GePtO4 (I41md) by HSE06 => density 9.175 g/cm³, mean distance to the nearest neighbour 1.890 Å, lattice constant a 6.321 Å, lattice constant c 6.010 Å, mean distance from the Ge site to its 6 nearest neighbours 1.897 Å
trigonal Ga8Se7Te (P3m1), uniaxial strain ∥ [11-20]: -1.5% by r²SCAN+D3(BJ) => calculated band gap 1.0 eV
tetragonal indium aluminum phosphide (InAlP2) (P-4m2) by HSE06 => calculated smallest direct gap 2.501 eV; vs lab value: In0.5Al0.5P (zincblende random alloy, F-43m): smallest direct gap 2.6 eV (film, low-temperature optical absorption)
orthorhombic CuP3Si2 (Imm2), under biaxial strain of -2% in the (100) plane by revPBE0 => calculated band gap 0.9 eV
tetragonal SSeSr2 (P4/mmm), under biaxial strain of -1.5% in the (110) plane by r2SCAN => energy relative to the unstrained cell 5.657 meV/atom, mean in-plane stress, positive in tension -2.041 GPa
hexagonal intermetallic Pt5Cu (P-62m) by PET-OMat-S (machine-learned potential) => volume 15 Å³/atom
tetragonal O5SSc2Sr3 (P4/mmm), under biaxial strain of +1.5% in the (001) plane by PBEsol => volume 16 Å³/atom
rhombohedral BiGeTe3 (R-3), uniaxial strain ∥ [1-100]: +4.5% by r²SCAN+D3(BJ) => calculated band gap 0.5 eV
K3Zn2F7 (I4/mmm) by MS0 => volume 15 Å³/atom; vs lab value: volume 14.54 Å³/atom (diffraction)
PtAu (P4/nmm) by PET-MAD-S 1.6 (machine-learned potential) => formation energy 0.0 eV/atom
monoclinic Ag3AuIn2La2Mg2 (C2) by r²SCAN+SOC => volume 24 Å³/atom
orthorhombic intermetallic MnNi5 (Cmmm), keeping the TaNi5 lattice by HSE06 => density of states within about 0.2 eV of the Fermi level 0.306 states/eV per atom, spin polarisation near the Fermi level -31.55 %, largest spin moment on one atom 3.992 μB
orthorhombic intermetallic Cd2Ag3 (Immm) by LDA => calculated band gap 0.0 eV
rhombohedral potassium bismuth telluride (KBiTe2) (R-3m) by r2SCAN => formation energy -0.7 eV/atom
orthorhombic intermetallic Ni3Au3Pd2 (C222) by PBEsol => volume 14 Å³/atom
trigonal S3Se3WZr2 (P3m1) by PBEsol => density of states within about 0.2 eV of the Fermi level 0.241 states/eV per atom
Ag2O3 (Fdd2) by PBEsol => elastic Debye temperature 328.0 K
HfZrAl (P63/mmc) by BEEF-vdW => lowest optical phonon at the zone centre (negative if imaginary) 73.86 cm⁻¹
monoclinic F2InO6Se2Tl (Pm) by HSE06 => formation energy -1.2 eV/atom
trigonal titanium palladium boride (TiPdB) (P-3m1) by HSE06 => calculated band gap 0.0 eV
rhombohedral Cd2Se3Te2Zn3 (R3m), under biaxial strain of -1% in the (11-20) plane by PBEsol (remark: doubtful: the gap is so narrow that the bands may be crossed or inverted) => calculated band gap 0.0 eV
trigonal CdSeTeZn (P3m1) by r2SCAN => lattice constant a 4.307 Å, lattice constant c 21.45 Å, density 5.555 g/cm³, mean distance to the nearest neighbour 2.591 Å
HfZrZnIn (I4/mmm), at 5 GPa by r2SCAN => lowest optical phonon at the zone centre (negative if imaginary) 70.35 cm⁻¹
orthorhombic CaFH3K2 (Immm) by HSE06 => lowest optical phonon at the zone centre (negative if imaginary) 62.46 cm⁻¹
CuPtF6 (R-3), +2% uniaxial strain along [0001], other dimensions held by MS1 => calculated band gap 0.0 eV
SnC2N2S2 (P-1) by r²SCAN+rVV10 (remark: doubtful: two programs disagree under rVV10) => lattice constant a 4.824 Å; vs lab value: a = 4.879, b = 5.669, c = 10.184 Å (single crystal, 143 K, single-crystal X-ray diffraction, on the paper's own axes)
VTe2 (P-6m2), +2% biaxial strain in the (0001) plane by r²SCAN+rVV10 => lattice constant a 3.676 Å, lattice constant c 21.23 Å, density 6.136 g/cm³, mean distance to the nearest neighbour 2.725 Å, shortest distance from V to its first shell of neighbours 2.725 Å, longest distance from V to its first shell of neighbours 2.727 Å
BaSrCaFeO6 (F-43m) by PBEsol => formation energy -2.2 eV/atom
vacancy-ordered double perovskite Cl6Rb2W (Fm-3m) by LDA => density of states within about 0.2 eV of the Fermi level 0.988 states/eV per atom
rhombohedral Mg3Se2Te3Zn2 (R3m) by PBEsol => volume 28 Å³/atom
PtPbSeTe (Pmn21) by LDA => formation energy -0.3 eV/atom
trigonal rubidium cesium phosphide (RbCs5P2) (P3m1) by HSE06 => calculated smallest direct gap 0.638 eV